rhombohedral AgBiS2 (silver bismuth disulfide) (space group R-3m) was studied in PET-OMAD-S (machine-learned potential), where its volume per atom equals 21.2 Å³/atom. In the lab, AgBiS2 (P-3m1) shows a volume of 22.79 Å³/atom (diffraction).

alpha-germanium monotelluride (+0.8% biaxial strain in the (0001) plane) was studied in MACE-MPA-0 (machine-learned potential), where its volume per atom equals 28.8 Å³/atom. When unstrained GeTe (Fm-3m) is measured, the volume is 26.81 Å³/atom (diffraction).

trigonal CoTiAl3 (space group P3m1) was studied in EAM (force field), where its volume per atom equals 17.2 Å³/atom.

Within DFT (PBEsol), AlB2-type niobium diboride is found to have a volume per atom of 9.1 Å³/atom.

Within PET-OMAD-S (machine-learned potential), fluorite-type strontium dichloride (space group Fm-3m) is found to have a volume per atom of 27.5 Å³/atom. In the lab, it shows a volume of 28.30 Å³/atom (diffraction).

Within DFT-LDA, trigonal InAl2As3 (space group P3m1) is found to have a volume per atom of 24.0 Å³/atom.

tetragonal HfNbC2 (space group P4/mmm) (1 + 1 superlattice) was studied in DFT (PBEsol), where its volume per atom equals 11.6 Å³/atom.

hexagonal TaZrC2 (space group P-6m2) was studied in r2SCAN meta-GGA, where its volume per atom equals 12.4 Å³/atom.

hexagonal RhAl3 (space group P-6m2) was studied in DFT-LDA, where its volume per atom equals 14.9 Å³/atom.

trigonal NiCuAl (space group P3m1) was studied in DFT-LDA, where its volume per atom equals 11.7 Å³/atom.

tetragonal zirconium(II) hydride was studied in r2SCAN meta-GGA, where its volume per atom equals 9.2 Å³/atom. When it is measured, the volume is 9.25 Å³/atom (diffraction).

cubic ordered K0.25Na0.75Cl (space group Pm-3m) was studied in WC, where its volume per atom equals 24.9 Å³/atom.

Within PET-OMAD-S (machine-learned potential), normal spinel dimagnesium titanate is found to have a volume per atom of 10.5 Å³/atom.

Within PET-OMat-S+D3(BJ) (machine-learned potential), caesium silver bismuth chloride double perovskite (space group Fm-3m) is found to have a volume per atom of 31.4 Å³/atom. Measurements on it find a volume of 31.43 Å³/atom (293 K, diffraction).

Hf3ZrN4 (space group Pm-3m) was studied in PET-OMat-S (machine-learned potential), where its volume per atom equals 11.8 Å³/atom.

MgO (space group Fm-3m) was studied in PET-OMat-S (machine-learned potential), where its volume per atom equals 9.6 Å³/atom. In experiments on it, the volume is 9.34 Å³/atom (diffraction).

Within DFT (PBEsol), dolomite (CaMgC2O6) (at 6 GPa) is found to have a volume per atom of 10.0 Å³/atom. Measurements on CaMgC2O6 (R-3) at ambient pressure find a volume of 10.67 Å³/atom (297 K, diffraction).

B20 PtAl (at 7.5 GPa) was studied in PET-OMAD-S (machine-learned potential), where its volume per atom equals 13.9 Å³/atom.

Within r2SCAN+D3(BJ), zinc-blende BeS (space group F-43m) is found to have a volume per atom of 14.3 Å³/atom.

Ag (elemental silver) was studied in DFT (PBE), where its volume per atom equals 17.8 Å³/atom. In experiments on it, the volume is 17.05 Å³/atom (293 K, diffraction).

Within DFT (PBEsol), PtS (space group P42/mmc) (-2% biaxial strain in the (001) plane) is found to have a volume per atom of 17.8 Å³/atom. Experiment gives unstrained PtS (P42/mmc) a volume of 18.36 Å³/atom (diffraction).

trigonal ordered Ga0.5In0.5N (space group P3m1) was studied in DFT (PBEsol), where its volume per atom equals 13.4 Å³/atom.

Within SCAN, Ca3SbCl3 (space group Pm-3m) is found to have a volume per atom of 29.9 Å³/atom.

cubic trilithium antimonide (-0.8% biaxial strain in the (001) plane) was studied in DFT-LDA, where its volume per atom equals 16.3 Å³/atom. As measured, unstrained Li3Sb (Fm-3m) has a volume of 17.64 Å³/atom (diffraction).